formula & space group & case & method & remark & result & measured \\
\hline
PtSnWTe$_{6}$ & P3m1, no. 156 & - & r2SCAN+rVV10 & - & electronic density of states near the Fermi level (within about 0.2 eV) 0.560 states/eV per atom & - \\
Hg$_{4}$SSe$_{2}$Te & Cm, no. 8 & - & PET-OMAD-S (machine-learned potential) & without LO-TO splitting & highest phonon wavenumber at q = 0 (without LO–TO splitting) 245 cm⁻¹ & - \\
AuCo$_{4}$InS$_{8}$ & F$\bar{4}$3m, no. 216 & at 4 gigapascals & DFT-PBE & - & mean atomic volume 16.3 A^3/atom & - \\
ordered In$_{0.5}$Ga$_{0.5}$Bi & R3m, no. 160 & biaxially strained by -0.8% in the (0001) plane & PET-MAD-S 1.6 (machine-learned potential) & - & mean atomic volume 34.9 A^3/atom & - \\
Si3C5 & P-43m & - & PET-OMAD-S (machine-learned potential) & - & bulk modulus B 232 GPa & - \\
TaSn$_{2}$S$_{4}$Se$_{2}$ & P$\bar{3}$m1, no. 164 & - & PBE+D3(BJ) & - & unit-cell parameter a 3.608 angstrom; c lattice constant 17.68 angstrom; mass density 5.872 g cm⁻³; ⟨d$_{NN}$⟩ 2.574 angstrom & - \\
wurtzite InN & P63mc & - & GFN1-xTB (tight binding) & - & isotropic shear modulus μ (Hill approximation) 28.56 GPa; Hill Young's modulus E$_{H}$ 76.22 GPa; single-crystal elastic constant C11 118.7 GPa; single-crystal elastic constant C12 56.94 GPa; single-crystal elastic constant C13 52.32 GPa; single-crystal elastic constant C33 130.8 GPa & C12 = 104 GPa (wurtzite, 300 K); InN (P63mc): C11 = 225 GPa (film, grazing-incidence inelastic x-ray scattering), C13 = 108 GPa (film, grazing-incidence inelastic x-ray scattering), C33 = 265 GPa (film, grazing-incidence inelastic x-ray scattering) \\
orthorhombic CrAs & - & - & DFT-PBE & doubtful & electronic density of states near the Fermi level (within about 0.2 eV) 0.443 states/eV per atom & - \\